Simulation summary

clinopyroxene ZnCaGe2O6 by r2SCAN (remark: without LO-TO splitting) => highest zone-center phonon frequency 840 cm⁻¹ [expt.: highest zone-centre phonon = 850.6 cm⁻¹ (polycrystal, 298 K, Raman spectroscopy)]
tetragonal Cd2SeS [P-4m2, tetragonal], at 300 K by r2SCAN+rVV10 => lattice thermal conductivity within one 100 nm grain (a) 3.4 W/(m K), lattice thermal conductivity within one 100 nm grain (b) 3.4 W/(m K), lattice thermal conductivity within one 100 nm grain (c) 2.9 W/(m K)
trigonal Sn2ZrBa3O9 [P-3m1, trigonal], holes by r2SCAN+SOC => Seebeck coefficient at 900 K (doping 1e+18 per cm³) 835 μV/K, Seebeck coefficient at 900 K (doping 1e+19 per cm³) 637 μV/K, Seebeck coefficient at 900 K (doping 1e+20 per cm³) 439 μV/K, Seebeck coefficient at 900 K (doping 1e+21 per cm³) 240 μV/K
Mn3FeB4 [Pm] by PBEsol => resistivity at 300 K 41.0 μΩ cm